{"compound": "TeS2", "space_group": "R-3m, no. 166", "system": "biaxially strained by -1% in the (0001) plane", "method": "HSE06+D3", "theoretical smallest direct gap [eV]": 1.148, "energy relative to the unstrained cell [meV/atom]": 1.774, "mean in-plane stress, positive in tension [GPa]": -1.206}
{"compound": "LiGaS2", "space_group": "I-42d", "method": "HSE06 hybrid DFT", "theoretical band gap [eV]": 4.22, "measured": "LiGaS2 (Pna21): optical gap = 4.02 eV (at 80 K, from a Tauc plot of absorption, on a single crystal)"}
{"compound": "Ba2ZrSnO6", "space_group": "Fm-3m", "system": "at 4 GPa", "method": "HSE06 hybrid DFT", "theoretical band gap [eV]": 6.24, "measured": "BaZr0.5Sn0.5O3 (alloy, Pm-3m) at ambient pressure: band gap = 4.2 eV (UV-vis diffuse reflectance at room temperature)"}
{"compound": "CuZn2Al", "space_group": "Pmm2, no. 25", "method": "GGA-PBEsol", "theoretical band gap [eV]": 0.00}
{"compound": "Sr3BeN2O", "space_group": "P4/mmm, no. 123", "method": "GGA-PBEsol", "formation energy [eV per atom]": -1.45}
{"compound": "Li2BaHfO4", "space_group": "I-42m", "system": "on the lattice of Li2BaTiO4", "method": "r2SCAN meta-GGA", "remark": "without LO-TO splitting", "highest zone-center phonon frequency [cm⁻¹]": 706}
{"compound": "YPd5Sn", "space_group": "P4/mmm", "method": "WC", "density of states within about 0.2 eV of the Fermi level [states/eV per atom]": 0.181}
{"compound": "Ca4Ni3PtGa2", "space_group": "Cm, no. 8", "method": "HSE06 hybrid DFT", "formation energy [eV per atom]": -0.51}
{"compound": "SrLaCu2P2", "space_group": "P-3m1, no. 164", "method": "rSCAN", "density of states within about 0.2 eV of the Fermi level [states/eV per atom]": 0.321}
{"compound": "LaRu2Ga2C", "space_group": "P4/mmm, no. 123", "method": "DFT-LDA", "density of states within about 0.2 eV of the Fermi level [states/eV per atom]": 0.563}
{"compound": "rhombohedral BaTiO3", "space_group": "R3m, no. 160", "system": "+0.5% [11-20] uniaxial strain", "method": "GGA-PBEsol", "volume [Å³ per atom]": 12.7, "measured": "unstrained BaTiO3 (R3m): volume = 12.83 Å³/atom (diffraction)"}
{"compound": "vacancy-ordered double perovskite Rb2SnCl6", "space_group": "Fm-3m", "system": "+2% uniaxial strain along [001]", "method": "r2SCAN meta-GGA", "volume [Å³ per atom]": 29.5, "measured": "unstrained Rb2SnCl6 (Fm-3m): volume = 28.94 Å³/atom (diffraction)"}
{"compound": "Ni2Cu2Al", "space_group": "I4/mmm", "system": "-2% biaxial strain in the (001) plane", "method": "GGA-PBEsol", "volume [Å³ per atom]": 11.2}
{"compound": "Ir4Bi4TeSe3", "space_group": "R3", "method": "r2SCAN meta-GGA", "volume [Å³ per atom]": 21.9}
{"compound": "Zr6Ta3Ir2Rh", "space_group": "Cmmm, no. 65", "system": "biaxially strained by +1.5% in the (100) plane", "method": "DFT-LDA", "density of states within about 0.4 eV of the Fermi level [states/eV per atom]": 0.906}
{"compound": "WP2", "space_group": "Immm, no. 71", "method": "r2SCAN meta-GGA", "density of states within about 0.2 eV of the Fermi level [states/eV per atom]": 0.432, "Drude plasma energy (mean over directions) [eV]": 4.018, "resistivity times mean free path, ρλ (mean over directions) [10⁻¹⁶ Ω m²]": 15.35}
{"compound": "α-ThSi2-type LaGe2", "system": "+0.5% [001] uniaxial strain", "method": "r2SCAN meta-GGA", "remark": "without LO-TO splitting", "highest zone-center phonon frequency [cm⁻¹]": 201}
{"compound": "MgWCl6", "space_group": "R-3, no. 148", "method": "r2SCAN meta-GGA", "volume [Å³ per atom]": 22.6}
{"compound": "Ag4I3Cl", "space_group": "Pm-3m, no. 221", "method": "PET-OMAD-S (machine-learned potential)", "remark": "doubtful: the cell and its end members may not have kept one structure", "energy of mixing from AgCl and AgI in the Fm-3m structure [meV/atom]": 16.15}
{"compound": "KAgSbCl6", "space_group": "C2", "system": "on the lattice of KAgBiCl6", "method": "r²SCAN+SOC", "remark": "doubtful: the average over energy may be far from the value at the Fermi level itself, and can even change the other way", "density of states within about 0.2 eV of the Fermi level [states/eV per atom]": 0.598}
{"compound": "SiSe2", "space_group": "P6322", "method": "GGA-PBEsol", "remark": "without LO-TO splitting", "highest zone-center phonon frequency [cm⁻¹]": 431, "measured": "SiSe2 (bulk chain structure of edge-sharing tetrahedra, Ibam): highest zone-centre phonon = 515 cm⁻¹ (Raman)"}
{"compound": "Hf2CuAs4", "space_group": "P-4m2, no. 115", "method": "r2SCAN meta-GGA", "density of states within about 0.2 eV of the Fermi level [states/eV per atom]": 0.175}
{"compound": "K2AgIrCl6", "space_group": "P-3m1, no. 164", "system": "-0.5% [1-100] uniaxial strain", "method": "HSE06 hybrid DFT", "theoretical smallest direct gap [eV]": 3.585, "energy relative to the unstrained cell [meV/atom]": 0.041, "uniaxial stress, positive in tension [GPa]": -0.088}
{"compound": "CrAl", "space_group": "Cmcm, no. 63", "method": "r2SCAN meta-GGA", "net magnetic moment [μB per atom]": 0.53}
{"compound": "BaAg2AlS4", "space_group": "I222, no. 23", "method": "vdW-DF2", "density of states within about 0.2 eV of the Fermi level [states/eV per atom]": 0.432}
{"compound": "Fe3RuGa12", "space_group": "Amm2, no. 38", "method": "r²SCAN+rVV10", "formation energy [eV per atom]": -0.18}
{"compound": "Ag2HfSe3", "space_group": "Imm2, no. 44", "method": "rev-vdW-DF2", "elastic Debye temperature [K]": 116.5}
{"compound": "In2AlP2As", "space_group": "I-4m2", "system": "+0.8% biaxial strain in the (001) plane", "method": "GGA-PBEsol", "volume [Å³ per atom]": 24.6}
{"compound": "VIr5", "space_group": "Cmmm, no. 65", "method": "r2SCAN meta-GGA", "density [g/cm³]": 20.07, "mean distance to the nearest neighbour [Å]": 2.663, "lattice constant a [Å]": 3.821, "lattice constant b [Å]": 11.43, "lattice constant c [Å]": 3.834, "mean distance from the V site to its 12 nearest neighbours [Å]": 2.682}
{"compound": "Ti2ZnNi3Al2", "space_group": "P-4m2, no. 115", "method": "DFT-LDA", "theoretical band gap [eV]": 0.00}
{"compound": "V2Mo", "space_group": "Fmmm, no. 69", "method": "r2SCAN meta-GGA", "resistivity at 300 K [μΩ cm]": 11.6}
{"compound": "CoCuAl2", "space_group": "P4/mmm, no. 123", "method": "GGA-PBEsol", "elastic constant C13 [GPa]": 135.7, "elastic constant C33 [GPa]": 222.6, "elastic constant C44 [GPa]": 125.4, "Drude plasma energy (mean over directions) [eV]": 5.403, "Drude plasma energy (in the basal plane) [eV]": 5.814, "Drude plasma energy (along c) [eV]": 4.468}